Within DFT-r2SCAN, MoIr (P4/mmm) is found to have a volume of 14.8 Å³/atom. When MoIr (Pmma) is measured, the volume is 14.64 Å³/atom (diffraction). rutile VO2 (P42/mnm) (+1% uniaxial strain along [110]) was studied in LAK, where its density of states within about 0.2 eV of the Fermi level equals 0.430 states/eV per atom, its spin polarisation near the Fermi level equals 100 % and its largest spin moment on one atom equals 1.141 μB.